Calculated properties

AlTaO4 in Cmc21 by SevenNet-l3i5 (machine-learned potential) => volume per atom 12.2 A^3/atom [lab value: AlTaO4 (C2/m): volume 11.73 Å³/atom (diffraction)]
Cs3KRb2Cl3Br3 in Cmm2, orthorhombic, (010) in-plane biaxial strain of +3.6%, no out-of-plane cell relaxation by HSE06@PBE => calculated E$_{gap}$ 5.09 eV